DFT results

Calculations on tetragonal As2Na2OTi2 [I4/mmm] with r2SCANh yield a calculated energy band gap of 0.47 eV.
With revTPSS, we obtain for spinel Co3S4 a calculated energy band gap of 0.00 eV.
Calculations on cervantite (O2Sb) with LDA yield an enthalpy of formation of -1.66 eV atom⁻¹. When it is measured, the formation enthalpy is -907.5 kJ/mol for Sb2O4 (cervantite, 298.15 K).
Calculations on Ca3Cr2Si3O12 [Ia-3d] with r2SCAN+U yield a C33 of 310 GPa, a C44 of 86.0 GPa and a C66 of 86.0 GPa. Experimentally, it has a C44 of 84 GPa (uvarovite, garnet, single crystal, 298 K).
With diffusion Monte Carlo, we obtain for monoclinic KClO3 [P21/m] (on the r2SCAN structure) an atomisation energy per atom of 2.78 eV atom⁻¹.
With r2SCAN, corrected for spin-orbit coupling, we obtain for monoclinic BiP2S7Tl2 [C2/c] a calculated lowest direct bandgap of 1.92 eV.
With r²SCAN, we obtain for cubic Nb3Sn an atomisation energy per atom of 5.87 eV atom⁻¹.
With r2SCAN+D4, we obtain for orthorhombic B2Ni3O6 [Pnnm] an average volume per atom of 9.0 Å3/atom. In experiments on it, the volume is 9.07 Å³/atom (diffraction).
Calculations on orthorhombic CsI3Sn [Pnma] with HSE (remark: it relaxed far from the starting structure) yield an a-axis length of 8.906 Å, a length of lattice vector b of 12.453 Å and a lattice constant c of 8.617 Å. Measurements on it find a = 10.35, b = 4.763, c = 17.684 Å (300 K, X-ray diffraction, on the paper's own axes).
With PBE+D3, we obtain for parascandolaite (F3KMg) a bulk modulus B of 70 GPa. When it is measured, the bulk modulus is 75.1 GPa (adiabatic).
With HSE06+D3, we obtain for hexagonal Ge3La5 [P63/mcm] a magnetic moment of 0.19 μB/atom.
With CAM-B3LYP, we obtain for rocksalt AgBr (r2SCAN-optimized structure) a calculated lowest direct bandgap of 6.56 eV. Experimentally, AgBr (phase not stated) has a smallest direct gap of 4.44 eV (4.2 K, exciton peak plus binding energy, optical absorption).
With HSE, we obtain for cubic Cl3CsPb an average volume per atom of 37.1 Å3/atom. When it is measured, the volume is 35.22 Å³/atom (diffraction).
With LAK, we obtain for 3C-CSi [F-43m] a rigidity modulus μ of the isotropic aggregate of 211 GPa, a polycrystalline elastic modulus E of 480 GPa, a Poisson coefficient ν in the isotropic approximation of 0.138, a C11 of 419 GPa, a C12 of 122 GPa and a C13 of 122 GPa. In experiments on CSi (F-43m), the shear modulus is 192 GPa (zinc blende (3C, beta), quoted earlier experiment), the Young's modulus is 420 GPa (β), the Poisson's ratio is 0.14 (3C (β)), the C11 is 390 GPa (cubic) and the C12 is 142 GPa (zinc blende (3C, beta), quoted earlier experiment).
With r2SCAN+U, we obtain for orthoferrosilite (FeO3Si) (remark: in its own antiferromagnetic order) a magnetic moment of 0.00 μB/atom.
With GGA-PBE, we obtain for cubic Laves phase Co2Nb an average volume per atom of 12.7 Å3/atom. In experiments on it, the volume is 12.95 Å³/atom (diffraction).